Simulation summary

formula; symmetry; expt.; method; remark; average volume per atom [Å3/atom]
Sc3InGa4O12; C2/m; -; MACE-MPA-0 (machine-learned potential); -; 11.5
AlZn2SbO6; R3; -; DFT-r2SCAN; -; 10.0
wurtzite indium(III) antimonide; -; InSb (F-43m): volume 34.12 Å³/atom (diffraction); DFT-HSE06; -; 35.0
Ti6Ni2N; C2/m; -; SevenNet-0 (machine-learned potential); -; 13.7
germanium phosphide (GeP); P-3m1; GeP (C2/m): volume 20.75 Å³/atom (90 K, diffraction); r2SCAN+D3(BJ); doubtful: it relaxed to a cell whose proportions differ from the given one's by over 8%; 21.7
Y2Fe2In; P2/m; -; SOGGA11; -; 22.0
ScInN2; Pmc21; -; DFT-PBEsol; -; 14.8
ordered LiGaSTe0.75Se0.25; P1; -; DFT-HSE06; -; 23.9
BaMg2Bi2; Fmmm; BaMg2Bi2 (P-3m1): volume 33.63 Å³/atom (diffraction); DFT-HSE06; -; 32.3
ordered HfTaSeTe0.5S2.5; Cm; -; r2SCAN+rVV10; -; 22.8
ordered Cs0.2Rb0.8F; C2/m; -; PET-MAD-S 1.6 (machine-learned potential); -; 23.2
Ta4FePt; P4/mcc; -; PET-OMat-S (machine-learned potential); -; 16.8
ordered Hf0.5Zr0.5IrSb; P-42m; -; DFT-r2SCAN; -; 21.5
Mg2Pd2In3; C2/m; -; DFT-r2SCAN; -; 20.3
Nb2FeNiSn2; I-42d; -; vdW-DF3-opt2; -; 17.4
Sn2Ge2STe3; Cm; -; PET-OMat-S (machine-learned potential); -; 28.9
CuAl3; R-3m; -; DFT-PBEsol; -; 14.8
Ta3VFe4P4; Pm; -; PET-OMat-S (machine-learned potential); -; 12.4
Y3Cu2AgAl3; P-6; -; DFT-PBEsol; -; 19.3
ordered Mg0.25Cd0.5Zn0.25S; R3m; -; SevenNet-l3i5+D3(BJ) (machine-learned potential); -; 23.0
MnReAl; I4mm; -; DFT-r2SCAN; -; 12.8
Cd4ZnS4Te; Imm2; -; DFT-r2SCAN; -; 25.8
CdGaBiTe; R3m; -; SevenNet-0 (machine-learned potential); -; 35.3
hexagonal zinc telluride; P6_3mc; volume 27.59 Å³/atom (diffraction); MACE-MPA-0+D3(BJ) (machine-learned potential); -; 28.7